First-principles data

Task: estimate the r²SCAN+rVV10 result for Mo₂SBr₂ [Cmcm].
Answer: calculated widest gap near the Fermi level 1.206 eV and calculated gap between filled and empty levels 1.206 eV
Experimentally, it has a band gap of 1.64 eV (292 K, scanning tunnelling spectroscopy).

Task: estimate the PBE result for the (112̄0) facet of layered α-lithium aluminate (4.2 Å thick layer) (remark: doubtful: it includes the strain energy of another functional's geometry).
Answer: surface energy 2.23 J/m²

Task: estimate the LDA result for the (100) facet of ordered In₀.₆Ga₀.₄As [I4̄m2] (4.3 Å thick layer).
Answer: calculated band gap 1.03 eV

Task: estimate the PET-OMAD-S (machine-learned potential) result for ZrSi₂N₄ [Fd3̄m].
Answer: volume 10.1 Å³ per atom

Task: estimate the PET-OMat-S (machine-learned potential) result for the (100) facet of TiTaN [Cmmm] (7.0 Å thick layer).
Answer: surface energy 2.27 J/m²

Task: estimate the PBEsol result for a v(Cd)× center in ordered Cd₀.₅Zn₀.₅O [P4/mmm] (32-atom cell, μ_i = μ_i(pure element)).
Answer: formation energy 3.33 eV

Q: What does MACE-MPA-0 (machine-learned potential) give for P substituting for Ge (site 5 of 6) in Ge6SiC [P3m1] (1 in 24)?
A: The substitution energy is -0.39 eV.

Task: estimate the PBEsol result for PtSeTe [Cm].
Answer: formation energy -0.39 eV per atom

Q: What does PBE+D3(BJ) give for Li₅TlIn [R3m]?
A: The density of states within about 0.4 eV of the Fermi level is 0.323 states/eV per atom.

Q: What does LDA give for a v(Ge)× center (site 2 of 4) in ordered Sn₀.₆Ge₀.₄ [Cm] (supercell of 30 atoms, under germanium-rich conditions) (remark: doubtful: it includes the strain energy of another functional's geometry)?
A: The formation energy is 1.55 eV.

Q: What does PBEsol give for the (001) surface of η-Ta2N3 [Pnma] (8.1 Å film)?
A: The density of states within about 0.2 eV of the Fermi level is 0.218 states/eV per atom.

Q: What does WC give for a sheet of CdHgZn2Cl8?
A: The electron affinity is 4.85 eV.

Q: What does SevenNet-0 (machine-learned potential) give for the (001) facet of cotunnite-type zirconia [Pnma] (6.5 Å thick layer)?
A: The surface energy is 0.73 J/m².
As measured, ZrO2 (amorphous) has a mean surface energy of 0.5 J/m² (surface in air, drop solution calorimetry).

Task: estimate the PBEsol result for a v(P)× center in CuAu-type In₀.₅Ga₀.₅P (calculated in a cell of 32 atoms) (remark: doubtful: the moment doesn't fit the electron count, so bands are partly filled on this k-mesh).
Answer: calculated widest gap near the Fermi level 0.696 eV and calculated gap between filled and empty levels 0.000 eV
In experiments on In0.5Ga0.5P (phase not stated), the band gap is 1.83 eV (p-type).

Task: estimate the PBE result for AlIr [R3̄m].
Answer: volume 14.3 Å³ per atom

Q: What does PBEsol give for a Hf(Ti) center in B11 TiAg (12.5% Hf doping)?
A: The density of states within about 0.4 eV of the Fermi level is 0.559 states/eV per atom.

Q: What does PBEsol give for the (112̄0) facet of ordered In₀.₅Ga₀.₅Sb [P3m1] (8.9 Å thick layer)?
A: The mean distance to the nearest neighbour is 2.679 Å, the distance between the film's outermost nuclei is 7.522 Å and the shortest distance between two atoms is 2.614 Å.

Task: estimate the PBE+D4 result for ordered Cd₀.₂₅Hg₀.₂₅Zn₀.₅S [P3m1].
Answer: mean electron effective mass 0.10 electron masses

Q: What does r2SCAN give for the (112̄0) facet of TiTaC [P3m1] (6.1 Å thick layer)?
A: The density of states within about 0.2 eV of the Fermi level is 0.726 states/eV per atom.

Task: estimate the r²SCAN+rVV10 result for a 2D form of GaAsP₂Se₆ [R3] (2-layer-thick film).
Answer: electron affinity 4.38 eV

Task: estimate the PBEsol result for Hg₂As₃I [C2/c] (remark: doubtful: it includes the strain energy of another functional's geometry).
Answer: formation energy -0.11 eV per atom

Q: What does HSE06 give for a 2D form of WSSe [R3m] (1 monolayer)?
A: The calculated band gap is 2.41 eV.
As measured, WSSe (R3m) has an optical gap of 1.77 eV (film, 1 layer, 295 K, micro-photoluminescence peak).

Task: estimate the PET-MAD-S 1.6 (machine-learned potential) result for the (11-20) surface of InSc2N3 [P3m1] (3.4 Å film).
Answer: surface energy 1.47 J/m²

Task: estimate the PBEsol result for the (010) facet of orthorhombic iron ditelluride (15.4 Å thick layer) (remark: doubtful).
Answer: surface energy 1.11 J/m²

Q: What does PBEsol give for the (001) facet of CdBiS₂Cl [Pnma] (6.3 Å thick layer)?
A: The ionization potential is 5.45 eV.

Q: What does PW91 give for the (110) facet of β1-NiZn [P4/mmm] (9.4 Å thick layer) (remark: doubtful)?
A: The density of states within about 0.2 eV of the Fermi level is 0.441 states/eV per atom.

Q: What does PBEsol give for Cu3Rh [Pm-3m]?
A: The density of states within about 0.4 eV of the Fermi level is 0.755 states/eV per atom, the shear modulus (Hill average) is 49.84 GPa, the Young's modulus (Hill average) is 137.6 GPa, the highest zone-centre vibration of the computed cell is 260.4 cm⁻¹, the Drude plasma energy (mean over directions) is 4.939 eV and the resistivity times mean free path, ρλ (mean over directions) is 8.405 10⁻¹⁶ Ω m².

Q: What does GW (G0W0@PBE) give for tetragonal tungsten trioxide [P4/nmm]?
A: The calculated band gap is 1.12 eV.
Experimentally, WO3 (P21/c) has a band gap of 2.7 eV (indirect).

Task: estimate the PBE+D3(BJ) result for a 2D form of HfSnSe₄ [P2/m] (1 monolayer).
Answer: mean distance to the nearest neighbour 2.691 Å, height between the outermost atoms 3.200 Å, lattice constant a 3.733 Å and lattice constant b 6.670 Å

Task: estimate the PET-OMAD-S (machine-learned potential) result for a Sc(Ca) center in CaIn₂ [P6₃/mmc] (on 1 of 12 sublattice sites).
Answer: substitution energy 0.64 eV

Task: estimate the PBEsol result for Nb₂GeS [Imm2].
Answer: mean Fermi velocity 3.387 10⁵ m/s

Task: estimate the PBE result for the (110) facet of PdNiAu₂ [P4/mmm] (6.2 Å thick layer).
Answer: density of states within about 0.2 eV of the Fermi level 1.282 states/eV per atom, spin polarisation near the Fermi level -69.51 % and largest spin moment on one atom 0.683 μB